Simulation summary

compound	symmetry	system	method	remark	result	observed
aluminium arsenide	-	+0.8% biaxial strain in the (111) plane	GFN1-xTB (tight binding)	-	mean atomic volume 21.9 A^3/atom	unstrained AlAs (F-43m): volume = 22.67 Å³/atom (diffraction)
AuZn2	Fm-3m	-	DFT (PBEsol)	without LO-TO splitting	highest optical phonon frequency at Γ 161 cm^-1	-
oldhamite (calcium monosulfide)	-	-	DFT (PBE)	-	Voigt-Reuss-Hill Poisson ratio ν_VRH 0.220; longitudinal wave velocity of the polycrystalline aggregate 6.528 km/s; shear sound speed (polycrystalline) 3.913 km/s; Debye temperature ΘD from the average sound velocity 451.4 K	-
GaAl2BN4	I-42m	-	PET-MAD-S 1.6+D3(BJ) (machine-learned potential)	-	heat of formation -1.21 eV atom⁻¹	-
zinc tin diphosphide	I-42d, no. 122	on the lattice of ZnSnAs2	PET-OMAD-S (machine-learned potential)	-	polycrystalline shear modulus in the Voigt-Reuss-Hill approximation 33.12 GPa; VRH Young's modulus 77.79 GPa; elastic constant C11 70.68 GPa; elastic constant C12 23.65 GPa; elastic constant C13 24.10 GPa; elastic constant C33 73.44 GPa	-
NiW3	Pm-3m, no. 221	-	DFT (r2SCAN)	-	minimum optical phonon frequency ω_min at the Γ point (imaginary modes negative) 152.0 cm^-1; electron-phonon coupling constant λ 0.561; mean free path le of conduction electrons at room temperature 4.910 nm	-
Al2Ni	P-3m1, no. 164	-	MACE-MPA-0 (machine-learned potential)	-	mean atomic volume 13.8 A^3/atom	-
Ru2Si	P-62m, no. 189	on the lattice of Pd2Si	DFT (PBE)	-	net spin moment 0.10 Bohr magnetons per atom	-
AgLi	I41/amd	-	DFT (PBEsol)	-	incompressibility 53 GPa	-
Co2Ge2Y	I4/mmm, no. 139	-	DFT (PBEsol)	-	DOS near EF (about ±0.2 eV) 0.671 states/eV per atom	-
1T-palladium ditelluride	-	-0.8% biaxial strain in the (0001) plane	DFT (PBEsol)	-	DOS near EF (about ±0.2 eV) 0.461 states/eV per atom; mean magnitude of the group velocity on the Fermi surface 7.190 10⁵ m/s; Drude plasma energy ħω_p averaged over directions 5.776 eV; ωp (basal plane) 5.926 eV; Drude plasma frequency for light polarized along c 5.462 eV; mean ρ0 × λ over crystal directions 12.76 10⁻¹⁶ Ω m²	PdTe2 (P-3m1): plasma energy = 4.5 eV (roughly, in the basal plane, at a low temperature, from the optical conductivity's spectral weight, on a single crystal); unstrained PdTe2 (P-3m1): plasma energy = 4.5 eV (in the basal plane, 10 K, infrared reflectivity)
Ni3Sc2S2	R-3m	-	MACE-MPA-0 (machine-learned potential)	without LO-TO splitting	highest optical phonon frequency at Γ 298 cm^-1	-
CsCl-type MgPd	Pm-3m, no. 221	+1% biaxial strain in the (001) plane	RPBE	-	mean atomic volume 16.5 A^3/atom	unstrained MgPd (Pm-3m): volume = 15.19 Å³/atom (diffraction)
yttrium hexaboride	Pm-3m, no. 221	-	PET-OMat-S (machine-learned potential)	-	heat of formation -0.40 eV atom⁻¹	-
ZnSiN2	P3m1	+1% biaxial strain in the (10-10) plane	PBE+D3(BJ)	-	mean atomic volume 10.7 A^3/atom	-
AgMg2NiSb2	P-4m2, no. 115	-	DFT (LDA)	-	DOS near EF (about ±0.4 eV) 0.274 states/eV per atom	-
CuIr	P-6m2, no. 187	-	DFT (PBEsol)	-	DOS near EF (about ±0.2 eV) 1.167 states/eV per atom; polycrystalline shear modulus in the Voigt-Reuss-Hill approximation 98.06 GPa; VRH Young's modulus 262.1 GPa; elastic constant C11 475.4 GPa; elastic constant C12 220.4 GPa; elastic constant C13 158.8 GPa	-
rock-salt scandium monoantimonide	Fm-3m, no. 225	-	MACE-MPA-0 (machine-learned potential)	-	incompressibility 66 GPa	bulk modulus = 58 GPa (powder, synchrotron X-ray diffraction under pressure)
TaGa2	P6/mmm	-	DFT (PBEsol)	without LO-TO splitting	highest optical phonon frequency at Γ 212 cm^-1	-
titanium(III) nitride	-	-	DFT (LDA)	-	mean atomic volume 9.1 A^3/atom	volume = 9.51 Å³/atom (diffraction)
CuNbPtRu	P4mm, no. 99	-	DFT (LDA)	-	mean atomic volume 14.3 A^3/atom	-
TaRe2	P-3m1	-	PET-OMat-S (machine-learned potential)	-	minimum optical phonon frequency ω_min at the Γ point (imaginary modes negative) 130.0 cm^-1	-
cadmium(II) telluride	-	-	DFT (PBEsol)	-	density 5.799 g cm⁻³; average distance from each atom to its closest neighbor 2.816 Å; lattice constant a 6.502 Å; mean bond length between the Cd site and its 4 nearest neighbours 2.816 Å	density = 5.849 g/cm³, a = 6.481 Å
CaP2Zn2	P-3m1, no. 164	-	DFT (PBEsol)	-	harmonic average of the effective mass of holes over crystal directions 0.216 mₑ	-